BiNaS2 [R-3m, rhombohedral], +2.25% biaxial strain in the (0001) plane | HSEsol | calculated band gap Eg 1.9 eV; vs observed: BiNaS2 (alloy, Fm-3m): band gap = 1.4 eV (nanostructure, optical absorption)
Mo2Nb [P-3m1, trigonal], +1.2% biaxial strain in the (0001) plane | r2SCAN meta-GGA (remark: doubtful) | average vF 7.553 10⁵ m/s | total energy per atom referenced to zero strain 4.609 meV per atom
SnPbNF, sheet, +1.2% biaxial strain in its plane | WC (remark: doubtful: it relaxed to a cell whose proportions differ from the given one's by over 8%) | workfunction 4.8 eV
ordered Rb0.5K0.5AlH4 [Cmmm, orthorhombic] | r2SCAN+rVV10 | orientationally averaged effective hole mass (harmonic average) 0.878 m₀
BiSbSe2Te [R3m, rhombohedral] | PBE+D3(BJ) | lowest zone-centre optic mode frequency (negative when imaginary) 50.10 cm⁻¹
SiBr3 [C2/m, monoclinic], +1.12% shear strain between [100] and [010] | rev-vdW-DF2 | lowest zone-centre optic mode frequency (negative when imaginary) 22.62 cm⁻¹
CaMgO2 [Ama2, orthorhombic] | MACE-MPA-0 (machine-learned potential) | average volume per atom 16 Å3/atom
AlN [P63/mmc, hexagonal], started as NiAs type | DFT (PBEsol) | ΔE relative to the WZ phase 268.9 meV per atom
LiPdGa2 [Fm-3m], at 5 GPa | r2SCAN meta-GGA | elastic modulus C44 83.64 GPa | Poisson's ratio from the Hill-averaged bulk and shear moduli 0.360
lonsdaleite (C) [P63/mmc, hexagonal], -2% biaxial strain in the (0001) plane | SCC-DFTB (tight binding) | orientationally averaged effective hole mass (harmonic average) 0.563 m₀ | total energy per atom referenced to zero strain 22.89 meV per atom | average of the two in-plane principal stresses (tension taken as positive) -34.19 GPa; vs observed: C (diamond, Fd-3m): hole mass = 1.1 m_e (single crystal, 1e+16 carriers per cm³, 300 K, type IIb, p-type, optical)
CaZnF2I2 [R-3m] | PET-MAD-S 1.6+D3(BJ) (machine-learned potential) | heat of formation -1.9 eV atom⁻¹
AgInBi2 [Immm] | PET-OMAD-S (machine-learned potential) | average volume per atom 27 Å3/atom
HfWO5 [Pmn21], -3.6% uniaxial strain along [100] | r2SCAN meta-GGA | calculated band gap Eg 1.3 eV
La2AsN2 [I4/mmm, tetragonal], at 2 GPa | r2SCAN meta-GGA | average volume per atom 21 Å3/atom
TiWO5 [Pmn21] | DFT (PBE) | orientationally averaged effective hole mass (harmonic average) 2.349 m₀
Ru5Pt3 [P-6m2], +1.6% biaxial strain in the (0001) plane | SCAN | electronic density of states near the Fermi level (within about 0.2 eV) 1.099 states/eV per atom
ordered Hf0.5Zr0.25Ti0.25N [C2/m, monoclinic] | DFT-LDA | calculated band gap Eg 0.0 eV
TiNbN2 [P4/mmm], +0.5% uniaxial strain along [001] | DFT (PBEsol) | electronic density of states near the Fermi level (within about 0.2 eV) 0.432 states/eV per atom | average vF 8.395 10⁵ m/s | total energy per atom referenced to zero strain 0.409 meV per atom | σ_uniaxial (tensile > 0) 3.373 GPa
Ag4NbHfSc2 [Pmm2, orthorhombic] | DFT (PBEsol) | heat of formation 0.0 eV atom⁻¹
AlIn2As3 [P3m1, trigonal], -3% uniaxial strain along [1-100] | HSE03 | calculated band gap Eg 0.8 eV
Ga2CuInO4 [P-6m2, hexagonal], +2.25% shear strain between [0001] and [11-20] | r2SCAN meta-GGA (remark: doubtful: so small a gap may close between the k-points) | calculated band gap Eg 0.1 eV
AlMn2ScAs [I4mm, tetragonal], no spin | DFT (PBEsol) | calculated band gap Eg 0.0 eV
ordered CdS0.25Se0.5Te0.25 [P3m1, trigonal] | PBE+D3(BJ) | heat of formation -0.5 eV atom⁻¹
In3Ni4Au [P-6m2, hexagonal] | r2SCAN meta-GGA | total magnetic moment per atom 0.3 μ_B/atom
WSeTe, sheet, +2.25% uniaxial strain along a shortest lattice vector | CHGNet 0.3.0 (machine-learned potential) | lowest zone-centre optic mode frequency (negative when imaginary) 93.34 cm⁻¹
Re4S5Se3 [P3m1], on the lattice of W4S5Se3 | PBE+D3(BJ) | total magnetic moment per atom 0.1 μ_B/atom
Sc2SnSiO7 [Cm] | DFT (PBEsol) | conduction-band effective mass 0.61 m₀
Ti2ZrBa3O9 [P4mm, tetragonal] | DFT (PBEsol) | conduction-band effective mass 0.64 m₀
In2AlGa3N6 [P31m, trigonal], -1.5% uniaxial strain along [1-100] | mBJ | conduction-band effective mass 0.22 m₀
LiNaAsPN4 [I-4, tetragonal], -0.75% uniaxial strain along [001] | DFT (PBEsol) | ⟨ε⊥⟩ 0.232 %
cubic Laves phase Ni2La | DFT (PBEsol) | electronic density of states near the Fermi level (within about 0.2 eV) 0.585 states/eV per atom
FeB [Pnma, orthorhombic], -1% uniaxial strain along [001] | DFT (PBEsol) | longest Fe–X distance (X = first-shell neighbor) 2.125 angstrom | ⟨ε⊥⟩ 0.310 %